Ti3S4 [#176]; DFT-PBEsol; compression modulus 83 GPa
Ti3Ba2O8 [#12]; r2SCAN, harmonic; min ω_opt(Γ) (r2SCAN, < 0 if imaginary) -74 1/cm; r2SCAN frequency of the highest-lying Γ phonon before the LO-TO correction 692 1/cm; lowest wavenumber of the cell-doubling phonons calculated with r2SCAN (negative if imaginary) -93 1/cm; frequency of the most unstable phonon mode from r2SCAN (negative, or 0 if all modes are stable) -93 1/cm; highest frequency in the r²SCAN phonon dispersion 730 1/cm
boron oxide [#60]; HSEsol; magnetic moment per atom 0.0 Bohr magnetons per atom
chalcopyrite-type CuPN2; r2SCAN+rVV10; shear modulus 108 GPa; modulus of elasticity 280 GPa
Sr5Rh2Pd2Ge4H5F [I-4m2]; DFT-PBEsol; shear modulus 36 GPa; modulus of elasticity 89 GPa
Ir2NiO6 [#136]; DFT (LDA); formation energy per atom -1.1 eV atom⁻¹
HfScC2 [#166]; DFT-PBEsol; compression modulus 200 GPa
LaZnAsO [R-3m], temperature: 300; Boltzmann equation in PET-MAD, on a structure that the potential relaxed and DFT didn't; wave-like tunneling fraction of κ_L at 300 K from the Boltzmann transport equation with a machine learning potential 2.14 %; 4ph share of the total scattering rate of heat-carrying phonons at 300 K (phonon BTE with an ML potential) 5.7 %; phonon mean free path at 50% cumulative lattice thermal conductivity at 300 K (BTE, machine-learning potential) 53.5 nm; BTE-calculated a-axis lattice thermal conductivity κ_L at T = 300 K using a machine learning potential (MLP) 7.09 W m⁻¹ K⁻¹; κ_lat along the b axis at 300 K from the phonon Boltzmann equation with a machine-learned potential 7.09 W m⁻¹ K⁻¹; lattice contribution to the c-axis thermal conductivity at 300 K from Boltzmann transport theory with a machine learning potential (MLP) 3.91 W m⁻¹ K⁻¹
L10 HgPt; DFT (r2SCAN); mass density 18.66 g/cm^3; energy relative to competing phases 84 meV atom⁻¹; E_coh 3.07 eV atom⁻¹; density of states at the Fermi level 0.24 per eV per atom
ErLuO4 [#8], temperature: 300; DFT (r2SCAN); largest eigenvalue of κ_lat (r2SCAN, phonon BTE, T = 300 K) 21.06 W m⁻¹ K⁻¹; average lattice thermal conductivity κ_L at 300 K without isotope scattering (Boltzmann transport equation, r2SCAN) 19.56 W m⁻¹ K⁻¹; four-phonon contribution to the total scattering rate of heat-carrying phonons at 300 K (BTE, r2SCAN) 3.0 %; Λ_50 at 300 K (phonon BTE, r2SCAN) 64.0 nm; lattice thermal conductivity along the a axis at 300 K from the Boltzmann transport equation with r2SCAN 20.91 W m⁻¹ K⁻¹; κ_lat,b (300 K, BTE, r2SCAN) 20.32 W m⁻¹ K⁻¹
zirconium(IV) nitride [#227]; hybrid DFT (HSE06); magnetic moment per atom 0.0 Bohr magnetons per atom
Cs3As4P3 [#146]; r2SCAN+rVV10; formation energy per atom -0.4 eV atom⁻¹
BiBa3N6 [#200]; DFT (r2SCAN); √⟨v_F²⟩ 1.20 10⁵ m/s; plasma frequency along the a axis 0.89 eV; plasma frequency for light polarized along b 0.89 eV; plasma frequency along the c axis 0.89 eV
BaCa2 [P-3m1]; r2SCAN, from the Fermi surface; average plasma frequency 2.38 eV
zinc selenide, temperature: 300, grain: 20; hybrid DFT (HSE06); component of the lattice thermal conductivity tensor along c at 300 K (DFT-HSE06, BTE) 19.24 W m⁻¹ K⁻¹; vs experimental value: thermal conductivity = 19 W/(m K) (sphalerite)
Li2Mn5O10 [P-1]; Meep, on r2SCAN+U with the gap of HSE06; WGP ER (λ = 365 nm) 6.6 dB; wire-grid transmission for the passed polarisation at 365 nm 82 %
ilmenite-type zinc metatitanate; hybrid DFT (HSE06); magnetic moment per atom 0.0 Bohr magnetons per atom
magnesium tetrafluoroborate [#164]; DFT (r2SCAN); calculated band gap E_g 9.2 eV
potassium tantalate [#227]; DFT (r2SCAN); formation energy per atom -2.9 eV atom⁻¹; vs experimental value: KTaO3 (perovskite, Pm-3m): formation enthalpy = -1408 kJ/mol (powder, calorimetry)
Li3In2AlTe6 [I-42d], (103) surface; DFT (r2SCAN); surface energy σ 0.4 J/m²
(131)-oriented ZrGeSi surface [#63]; DFT (r2SCAN); surface energy σ 1.4 J/m²
silicon diselenide [#82]; DFT (r2SCAN); magnetic moment per atom 0.0 Bohr magnetons per atom
LaMg2NbN4 [P3121]; DFT (r2SCAN); calculated min. direct gap 3.09 eV
(110)-oriented La3Ge4Si2N11 surface [#100]; DFT (r2SCAN); surface energy σ 1.8 J/m²